[PBEsol] rutile VO2 (space group P4_2/mnm), (001) plane strained biaxially by -2%: V/N = 9.4 Å³/atom; vs measured: unstrained VO2 (P42/mnm): volume = 9.77 Å³/atom (diffraction)
[PBE] Mg3SSeTe (space group P3m1): V/N = 27.8 Å³/atom
[MACE-MPA-0 (machine-learned potential)] ordered Mo0.25W0.75 (space group Ama2): V/N = 16.1 Å³/atom
[PBE+D4] NaMgSb (space group P4/nmm) (remark: doubtful: the cell isn't fully relaxed): V/N = 27.4 Å³/atom; vs measured: volume = 27.57 Å³/atom (diffraction)
[r2SCAN] wolframite-type MgWO4 (space group P2/c), +0.8% biaxial strain in the (100) plane: V/N = 11.0 Å³/atom; vs measured: unstrained MgWO4 (P2/c): volume = 10.98 Å³/atom (diffraction)
[rev-vdW-DF2] La2GeBr2 (space group R-3m): V/N = 33.2 Å³/atom
[PBE] Na3NbO8 (space group I-42m), +2% biaxial strain in the (001) plane: V/N = 13.3 Å³/atom
[PBE+D3] ordered In0.8Al0.2As (space group I-4m2), -0.8% [100] uniaxial strain: V/N = 27.8 Å³/atom
[PBEsol] BaNi2As2 (space group C2/m): V/N = 19.5 Å³/atom
[optB88-vdW] L12 TiZn3 (space group Pm-3m): V/N = 14.8 Å³/atom; vs measured: volume = 15.20 Å³/atom (diffraction)
[Stillinger-Weber (force field)] 15R-ZnS: V/N = 19.7 Å³/atom; vs measured: volume = 19.85 Å³/atom (15-layer polytype, diffraction)
[PET-OMat-S (machine-learned potential)] ordered Ga0.5Al0.5As (space group P3m1), (0001) plane strained biaxially by +4.5%: V/N = 25.4 Å³/atom
[LDA] BiSb3SeTe5 (space group Cm): V/N = 30.6 Å³/atom
[rev-vdW-DF2] ordered AlTe0.5Se0.5 (space group P6_3mc): V/N = 28.2 Å³/atom
[PBE] CaCdZnTe3 (space group P3m1): V/N = 36.5 Å³/atom
[WC] ordered Sn0.25Si0.25Ge0.5 (space group Cm), (001) plane strained biaxially by +1%: V/N = 25.4 Å³/atom
[PBE] LiAuS (space group Fddd), (100) plane strained biaxially by +2%: V/N = 19.8 Å³/atom; vs measured: unstrained LiAuS (Fddd): volume = 18.69 Å³/atom (153 K, diffraction)
[MACE-MPA-0 (machine-learned potential)] Ta3IrSi4 (space group Pm) (remark: doubtful: it relaxed to a cell whose proportions differ from the given one's by over 8%): V/N = 15.1 Å³/atom
[PET-OMat-S (machine-learned potential)] Eu6AgIn (space group P-6m2): V/N = 34.1 Å³/atom
[SevenNet-0 (machine-learned potential)] ordered Mo0.5W0.5O3 (space group P4mm): V/N = 14.5 Å³/atom
[MACE-MPA-0 (machine-learned potential)] PbCdS2 (space group P3m1): V/N = 30.8 Å³/atom
[PBE] GeYInSe4 (space group I-4m2): V/N = 26.3 Å³/atom
[r2SCAN] MoN (space group P6_3/mmc): V/N = 10.0 Å³/atom; vs measured: MoN (P63mc): volume = 10.01 Å³/atom (diffraction)
[r2SCAN] CaGa2 (space group R-3m): V/N = 24.7 Å³/atom